At the r2SCAN level, alpha-FeSi₂ (-1.6% biaxial strain in the (001) plane) shows a lattice parameter a of 2.637 angstrom, a cell parameter along the c axis of 5.143 angstrom, a volumetric mass density of 5.202 g/cm3, a ⟨d_NN⟩ of 2.333 angstrom, a minimum first-shell coordination distance d_min of Fe of 2.333 angstrom and a maximum first-shell bond length around iron of 2.333 angstrom. When unstrained FeSi2 (ferdisilicite (tetragonal), P4/mmm) is measured, the density is 4.99 g/cm³. When unstrained FeSi2 (tetragonal FeSi2 type, P4/mmm) is measured, a = 2.679, c = 5.12 Å.

According to SevenNet-0 (machine-learned potential), HfZr3O2 (C2/m) (remark: doubtful: it relaxed to a cell whose proportions differ from the given one's by over 8%) has a heat of formation of -1.77 eV per atom.

At the PBEsol+D3(BJ) level, cinnabar-type HgTe (+3.6% shear strain between [11-20] and [0001]) shows a theoretical VBM–CBM gap of 0.19 eV. In the lab, unstrained HgTe (F-43m) shows a band gap of 0.0 eV (300 K).

According to HSE06, Sr₃MgO (Pm3̄m) has a heat of formation of -1.04 eV per atom.

At the r2SCAN level, Ti₃C₂V (P6₃/mmc) shows a volume of 12.3 A^3/atom.

At the r2SCAN+D3(BJ) level, Cs₂K₂OAt₂ (I4/mmm) (remark: doubtful) shows a hole conductivity effective mass (directional harmonic mean) of 2.706 m0.

At the TM level, Heusler FeCo₂Sn shows a volume of 13.0 A^3/atom.

According to r2SCAN+rVV10, L12 TaRh₃ (-1.2% uniaxial strain along [001]) has a volume of 14.3 A^3/atom. As measured, unstrained TaRh3 (Pm-3m) has a volume of 14.38 Å³/atom (diffraction).

At the PBEsol level, Cu₃Sc₂AlO₆ (C2/m) shows a bulk modulus B of 157 GPa.

At the HSEsol+SOC level, ordered PtCd₀.₅Zn₀.₅ (Pmmm) shows a volume of 15.2 A^3/atom. Experimentally, PtCd0.5Zn0.5 (P4/mmm) has a volume of 15.22 Å³/atom (diffraction).

According to LDA, ordered In₀.₆Al₀.₄N (I4̄m2) has a volume of 12.9 A^3/atom.

According to rVV10, Ga₂PbBr₆ (R3) (-4.5% biaxial strain in the (0001) plane) has an E(ε) − E(0) of 15.25 meV per atom and a ⟨σ_∥⟩ (tension positive) of -1.841 GPa.

At the SOGGA level, KNaZn2As2 (P-3m1) shows a volume of 23.2 A^3/atom.

At the rSCAN level, hcp Ru (P6₃/mmc) (-3% uniaxial strain along [11-20]) shows a N(E) within ~0.2 eV of E_F of 0.765 states/eV per atom and an average electron speed at the Fermi level of 6.851 10⁵ m/s.

At the LDA level, CaZn₄S₅ (I4̄m2) shows a conduction-band effective mass of 0.20 m0.

According to LDA, HfWSe₂Te₂ (P3m1) (on the lattice of VWSe2Te2) has a N(E) within ~0.2 eV of E_F of 0.415 states/eV per atom.

According to HSE06, Pb₂MgSnSe₄ (P2/m) (+0.75% uniaxial strain along [010]) has a volume of 26.7 A^3/atom.

According to SevenNet-0 (machine-learned potential), Na2ZnGeS3Te (Cm) has a heat of formation of -0.72 eV per atom.

According to HSEsol+SOC, Hf₂TaSe₄Te₂ (P3m1) (-0.5% uniaxial strain along [1-100]) has a N(E) within ~0.2 eV of E_F of 0.304 states/eV per atom.

At the PBEsol+DMFT level, VSi2 (P6222) (on the lattice of HfSi2) shows a highest long-lived on-site d-electron moment in the paramagnetic (PM) phase of 0.395 μ_B, a maximum equal-time d-shell moment of 1.971 μ_B and a quasiparticle mass enhancement of 1.382.

According to PBEsol+D3(BJ)+U, ordered MgSe₀.₂₅Te₀.₇₅ (R3m) has a volume of 30.3 A^3/atom.

According to r2SCAN, SiO₂ (P2₁) has a lowest ω_opt(Γ) (< 0 if imaginary) of 51.97 cm-1, an orientationally averaged electronic relative permittivity ε_r,∞ of 2.153 and a zero-frequency electronic refractive index (directional average) of 1.467. Experiment gives SiO2 (amorphous) an electronic permittivity of 2.098 (extrapolated from visible refractive index, refractive index dispersion). Experiment gives SiO2 (amorphous, fused quartz) a refractive index of 1.46 (visible).

At the HSE06 level, AlB₃Sb₂As₂ (Cm) shows a theoretical VBM–CBM gap of 0.33 eV.

According to PBEsol, Mg₂Cd₄Se₃STe₂ (P1) (remark: doubtful) has an orientationally averaged electronic relative permittivity ε_r,∞ of 6.751 and a zero-frequency electronic refractive index (directional average) of 2.598.